Formula; Space group; System; Method; Remark; Result; expt.
Ru2IrNi; Pmm2; +1% [100] uniaxial strain; PBE; -; "near-Fermi-level density of states (DOS, window half-width ≈ 0.2 eV) 1.259 states/eV per atom; mean Fermi velocity ⟨vF⟩ 2.982 10⁵ m/s; energy relative to the unstrained structure 1.273 meV per atom; uniaxial stress (+ tensile, − compressive) 3.527 GPa"; -
ordered Zr0.5Ti0.5Se2; -; atomically thin sheet, biaxial strain ε∥ = +1%; PBEsol; -; "energy relative to the unstrained structure 1.454 meV per atom; avg. in-plane σ2D (tension > 0) 0.822 N/m"; -
Th3B2C3; P2/m; -1% [001] uniaxial strain; PET-MAD-S 1.6 (machine-learned potential); -; cell volume per atom 15.5 Å^3/atom; -
rhombohedral Sb2Se3; R-3m; -; LDA; -; cell volume per atom 25.3 Å^3/atom; Sb2Se3 (Pnma): volume = 26.92 Å³/atom (diffraction)
C15b Laves phase MgCu4Sn; -; +2% [110] uniaxial strain; r2SCAN; -; "ρ_calc 7.640 g cm⁻³; avg. NN distance rNN 2.598 Å; shortest center-to-vertex distance in the Sn coordination polyhedron 2.875 Å; distance from tin to the furthest atom in its first coordination sphere 3.053 Å; mean transverse strain ε_trans -0.474 %"; -
ordered Ge0.75Si0.25; P3m1; -; rev-vdW-DF2; without LO-TO splitting; maximum zone-center phonon frequency (no LO-TO splitting) 382 cm⁻¹; -
marcasite-type ruthenium diantimonide; Pnnm; -1% biaxial strain parallel to (001); PET-OMat-S+D3(BJ) (machine-learned potential); without LO-TO splitting; maximum zone-center phonon frequency (no LO-TO splitting) 266 cm⁻¹; -
Pb2ZrTiO6; P4mm; at 2.5 GPa; PET-OMat-S (machine-learned potential); -; ΔH relative to P4/mmm -30.54 meV per atom; -